LiTl2MnBr6 [P21/c]
functional: r2SCAN+U+rVV10
volume per atom: 28.0 Å³/atom

CsAs2Se3 [Pnma]
functional: r2SCAN+rVV10
volume per atom: 30.6 Å³/atom

Na6BaI8 [Fm-3m]
functional: r2SCAN+rVV10
volume per atom: 36.1 Å³/atom

La2Ni5Ga4 [Fmmm]
functional: r2SCAN
volume per atom: 16.8 Å³/atom

GeAs [R3m]
functional: r2SCAN+rVV10
volume per atom: 24.1 Å³/atom

Sm3GaO6 [Cmc21]
functional: r2SCAN
volume per atom: 14.2 Å³/atom
lab value: volume = 14.28 Å³/atom (diffraction)

MnFe4Zn [P-3m1]
functional: r2SCAN
volume per atom: 12.3 Å³/atom

ordered Cs0.25Rb0.75H [I4/mmm]
functional: r2SCAN+rVV10
volume per atom: 27.6 Å³/atom

TlAg2PbF8 [P2/m]
functional: r2SCAN
volume per atom: 14.7 Å³/atom

HfTiZn [P4/mmm]
functional: r2SCAN
volume per atom: 17.8 Å³/atom

Cu6TiGeS8 [F-43m]
functional: r2SCAN
volume per atom: 18.2 Å³/atom

La2RuIn8 [P4/mmm]
functional: r2SCAN
volume per atom: 25.2 Å³/atom

C34H24Cl2O6 [P-1]
functional: r2SCAN+rVV10
volume per atom: 9.7 Å³/atom

LaInSn2Cl8 [P-1]
functional: r2SCAN+rVV10
volume per atom: 30.9 Å³/atom

ordered W0.5Mo0.5Cr7 [P4/mmm]
functional: r2SCAN
volume per atom: 13.2 Å³/atom

Zr2Zn3Al3 [Pmmm]
functional: r2SCAN
volume per atom: 16.6 Å³/atom

Tb11Ni4In9 [Cmmm]
functional: r2SCAN
volume per atom: 23.6 Å³/atom

Sc3Pt2 [P-3m1]
functional: r2SCAN
volume per atom: 20.3 Å³/atom

LaCuZn4 [P-6m2]
functional: r2SCAN
volume per atom: 17.3 Å³/atom

Pd3VSe4 [P-43m]
functional: r2SCAN+rVV10
volume per atom: 24.1 Å³/atom

Rb2Ag2ZrS4 [C222]
functional: r2SCAN+rVV10
volume per atom: 26.9 Å³/atom

Cu2AlSeS2 [Cc]
functional: r2SCAN
volume per atom: 19.1 Å³/atom

Mn2NiSi [F-43m]
functional: r2SCAN
volume per atom: 12.0 Å³/atom

Co2NiRh5 [I4/mmm]
functional: r2SCAN
volume per atom: 13.0 Å³/atom